Calculated properties

* copper zinc oxide CuZn5O6 in Cm: MACE-MPA-0 (machine-learned potential) incompressibility 127 GPa
* yttrium tantalum oxide YTaO4 in P-4m2: PBE volume 12 A^3/atom; vs experiment: YTaO4 (P2/c): volume 12.22 Å³/atom (diffraction)
* tantalum tin telluride TaSnTe4, 2D sheet, in-plane strain: +3%, biaxial: r2SCAN (remark: without LO-TO splitting) top zone-centre optical mode 162 cm⁻¹
* HgGaAl4Se8 in F-43m: LDA (remark: doubtful: it includes the strain energy of another functional's geometry) formation enthalpy -0.7 eV per atom
* manganese bismuth telluride MnBi2Te4, 2D sheet, in-plane strain: +1.6%, biaxial: r2SCAN electron affinity 4.0 eV
* intermetallic Sr3Fe2Al7 in R-3m: PBE volume 21 A^3/atom
* indium gallium aluminum sulfide In2GaAlS6 in P-6m2: RPBE calculated E_g (direct) 0.442 eV
* Ge8S3Se5 in C2/m: PET-OMat-S (machine-learned potential) formation enthalpy -0.2 eV per atom
* orthorhombic KNbO3, under +3% shear between [001] and [010]: GW (G₀W₀@PBE) calculated band gap 3.4 eV
* strontium ruthenium tin oxide Sr2RuSnO6 in P4/mmm: PBE volume 13 A^3/atom
* L10 MnPd, under +4.5% shear between [100] and [001]: SCAN density of states within about 0.4 eV of the Fermi energy 0.336 states/eV per atom, largest local spin magnetic moment μ_spin 4.121 μ_B; vs experiment: unstrained MnPd (CuAuI type, P4/mmm): ordered moment 4.4 μB (for Mn, 298 K, neutron diffraction)
* LiCuF2 in P4/mmm: SevenNet-l3i5 (machine-learned potential) (remark: doubtful: it relaxed to a cell whose proportions differ from the given one's by over 8%) volume 11 A^3/atom
* barium calcium tin oxide BaCaSn2O6 in Fm-3m: PBEsol frequency of the lowest Γ-point optical mode (negative values denote imaginary frequencies) -198.0 cm⁻¹
* tin germanide SnGe in P3m1: r2SCAN volume 29 A^3/atom
* hafnium titanium vanadium oxide HfTi2VO8 in Cm, +3% (001) biaxial strain: PBE largest local spin magnetic moment μ_spin 0.961 μ_B, energy relative to the unstrained structure 19.00 meV/atom, average in-plane normal stress (+ tensile, − compressive) 7.760 GPa
* intermetallic TaNbAl6 in C2/m, +3.6% biaxial strain in (001), no Poisson relaxation: PBEsol density of states within about 0.4 eV of the Fermi energy 0.202 states/eV per atom, energy relative to the unstrained structure 37.85 meV/atom, average in-plane normal stress (+ tensile, − compressive) 10.06 GPa
* sodium fluoride NaF in P6_3/mmc: GW (G₀W₀@PBEsol) calculated E_g (direct) 9.924 eV; vs experiment: NaF (NaCl structure, Fm-3m): band gap 11.6 eV
* W2Mo2Se7Te in P3m1: GFN1-xTB (tight binding) (remark: doubtful: it relaxed to a cell whose proportions differ from the given one's by over 8%) calculated band gap 0.8 eV
* Hf2Sn2S7Se in Cm, +2% biaxial strain in the (001) plane, other dimensions held: PBEsol energy relative to the unstrained structure 5.437 meV/atom, average in-plane normal stress (+ tensile, − compressive) 1.901 GPa
* LaSi2TaO8 in I-4: PBE calculated band gap 3.1 eV
* rhombohedral BiFeO3, under an applied pressure of 15 GPa: PBEsol+U average electron effective mass 1.02 m0
* rutile-type SiO2: HSE06 calculated band gap 7.7 eV; vs experiment: optical gap 8.75 eV (single crystal, 290 K, optical absorption threshold)
* vanadium tantalum niobium carbide V3TaNb2C6 in P-6: PBEsol unit-cell parameter a 5.140 Å, length of lattice vector c 5.791 Å, ρ 7.413 g cm⁻³, mean nearest-neighbour distance 2.038 Å, smallest first-neighbour distance of tantalum 2.225 Å, maximum first-shell Ta–neighbour separation r_max 2.225 Å
* CuRu2P2I2 in F-43m, uniaxially strained by -1% along [111]: PET-MAD-S 1.6 (machine-learned potential) energy relative to the unstrained structure 0.454 meV/atom, tension-positive uniaxial stress -0.844 GPa
* anhydrite (CaSO4), uniaxially strained by -1.6% along [100]: PBEsol directionally averaged hole effective mass (harmonic mean) 3.251 m0, energy relative to the unstrained structure 1.561 meV/atom, tension-positive uniaxial stress -2.103 GPa
* VWSe2Te2 in P-6m2: PBE largest local spin magnetic moment μ_spin 1.126 μ_B
* nickel mercury carbide Ni3HgC in Pm-3m: PBE frequency of the lowest Γ-point optical mode (negative values denote imaginary frequencies) 114.9 cm⁻¹
* cadmium indium aluminum selenide CdInAlSe4, 2D sheet: HSE06@PBE calculated E_g (direct) 1.241 eV
* In4Ga2Sb3As3 in Cm: PBE ρ 5.332 g cm⁻³, mean nearest-neighbour distance 2.667 Å, unit-cell parameter a 19.35 Å, lattice constant b 4.427 Å, length of lattice vector c 8.881 Å, angle β between the conventional lattice vectors a and c 103.3 degrees
* Ir2B3 in C2/m, +0.75% uniaxial strain along [001]: PBE volume 10 A^3/atom
* intermetallic FeCo3 in Pmmm, uniaxially strained by +2% along [010]: PBEsol volume 11 A^3/atom
* V2CN in P4/mmm, -1.6% (110) biaxial strain: GFN1-xTB (tight binding) energy relative to the unstrained structure 5.070 meV/atom, average in-plane normal stress (+ tensile, − compressive) -7.016 GPa